Calculations on Pd5Cu in #65 with r2SCAN yield a volume per atom of 14.4 A^3/atom.
With PBEsol, we obtain for YNi2Ga in #194 (-1.5% biaxial strain parallel to (0001)) an average DOS within approximately ±0.2 eV of the Fermi level of 0.564 states/eV per atom, an energy relative to the unstrained structure of 6.482 meV per atom and a mean in-plane stress σ∥ (positive = tensile) of -4.135 GPa.
With PBEsol, we obtain for Ta4Pt5Pd in #123 (+4.5% strain along the [100] axis, no transverse cell relaxation) (remark: doubtful) an energy relative to the unstrained structure of 35.92 meV per atom.
With r2SCAN, we obtain for Na2LaScTe4 in #10 an E_f of -1.52 eV per atom.
With PBE0, we obtain for FeGaAl in #107 (at 8 gigapascals) a calculated energy gap of 1.83 eV.
With PBEsol, we obtain for Cu2NiMoO6 in #146 an average DOS within approximately ±0.2 eV of the Fermi level of 0.582 states/eV per atom.
Calculations on C6H6AlIO2 in #2 (at 2 gigapascals) with HSE06+D3 yield a calculated lowest direct band-gap energy E_dir of 3.930 eV.
With PBEsol, we obtain for ordered Si0.5Ge0.5S2 in #5 a volume per atom of 22.5 A^3/atom.
With MS-B86bl, we obtain for Sc4As3N in #221 a volume per atom of 18.8 A^3/atom.
Calculations on Nb6Re in R-3 with PET-OMAD-S (machine-learned potential) yield a volume per atom of 17.0 A^3/atom.
Calculations on EuCuSF in P4/nmm (+2% uniaxial strain along [001]) with LDA yield a highest spin magnetic moment among all atomic sites of 6.739 Bohr magnetons.
Calculations on nickel monoxide in #87 (with the lattice vectors of ZnO) with BEEF-vdW yield an average DOS within approximately ±0.2 eV of the Fermi level of 0.795 states/eV per atom, a DOS spin polarization near EF of -89.54 % and a highest spin magnetic moment among all atomic sites of 1.530 Bohr magnetons. When unstrained NiO (rhombohedrally distorted rocksalt, antiferromagnetic, Fm-3m) is measured, the ordered moment is 1.9 μB (for Ni, 7.7 K, neutron powder diffraction).
With SevenNet-l3i5+D3(BJ) (machine-learned potential), we obtain for Pb2ScBiO6 in #148 (+0.75% [0001] uniaxial strain) a volume per atom of 14.3 A^3/atom.
With SevenNet-l3i5 (machine-learned potential), we obtain for Ca6In2O in #225 a bulk modulus B of 30 GPa.
With rev-vdW-DF2, we obtain for SeOCl2 in P21/m (at 2 GPa) a median ħω of optical transitions of 4.451 eV.
Calculations on Mg2HgZn2Te5 in #160 with r2SCAN yield a volumetric mass density of 5.290 g/cc, a mean distance to the closest neighbouring atom of 2.718 Å, a lattice constant a of 4.484 Å, a lattice constant c of 55.05 Å and a mean Mg-site bond distance (CN = 4) of 2.774 Å.
With LDA, we obtain for Ba2Sc2O5 in #55 (at 2 gigapascals) a calculated lowest direct band-gap energy E_dir of 2.854 eV.
With r2SCAN, we obtain for Heusler MnCo2Si in Fm-3m (+2% biaxial strain in the (111) plane) a calculated energy gap of 0.00 eV. Experiment gives unstrained MnCo2Si (full-Heusler, Fm-3m) a band gap of 0 eV (metallic, no gap).
With r2SCAN, we obtain for YCrNi6 in P4/mmm an average DOS within approximately ±0.2 eV of the Fermi level of 0.877 states/eV per atom, a DOS spin polarization near EF of 81.29 %, a highest spin magnetic moment among all atomic sites of 2.502 Bohr magnetons and an atomic orbital magnetic moment (most magnetic element) of -0.004 Bohr magnetons.
Calculations on CCl3F3Si in C2/m (at 6 GPa) with HSE12 yield a calculated lowest direct band-gap energy E_dir of 8.083 eV.
With OFR2, we obtain for Al3BAs3Sb in #38 an electron effective mass of 0.19 m₀.
Calculations on Hg4Zn3Se2Te5 in R3m (+4.5% shear strain between [1-100] and [0001]) with r2SCAN yield an energy relative to the unstrained structure of 3.018 meV per atom and a σ_shear of 0.707 GPa.
With PET-OMat-S (machine-learned potential), we obtain for Sn3Be2Se4Te in R3m a volume per atom of 29.6 A^3/atom.
Calculations on AgCu7 in #10 with GFN1-xTB (tight binding) yield a volume per atom of 14.6 A^3/atom.
Calculations on LaRhNiSnSb in #129 (-2% biaxial strain parallel to (100)) with PBEsol+DMFT yield a largest screened d-shell local moment in the paramagnetic phase of 0.146 Bohr magnetons, a largest instantaneous d-shell moment m_inst of 1.173 Bohr magnetons and a quasiparticle mass renormalization of 1.152.
With B1WC, we obtain for InAl4N2P3 in #160 a calculated lowest direct band-gap energy E_dir of 0.666 eV.
With PBEsol+DMFT, we obtain for SnVS3Se in #6 a largest screened d-shell local moment in the paramagnetic phase of 0.911 Bohr magnetons, a largest instantaneous d-shell moment m_inst of 1.931 Bohr magnetons and a quasiparticle mass renormalization of 1.764.
Calculations on SrMoW5S8 in #1 (at 15 gigapascals) with PET-MAD-S 1.6 (machine-learned potential) yield a volume per atom of 16.5 A^3/atom.
Calculations on Rh5TlAl4 in #123 with r²SCAN+SOC yield an average DOS within approximately ±0.2 eV of the Fermi level of 0.260 states/eV per atom.
With SevenNet-0 (machine-learned potential), we obtain for La4MnPdN4 in #65 a bulk modulus B of 102 GPa.
Calculations on Hf2MoWO10 in #6 with r2SCAN yield a minimum first-shell distance around O of 1.707 Å and a longest center-to-vertex distance in the O coordination polyhedron of 2.169 Å.
With LDA, we obtain for MgCdZn2O4 in Cmmm (remark: doubtful) a hole effective mass (harmonic mean over directions) of 0.813 m₀.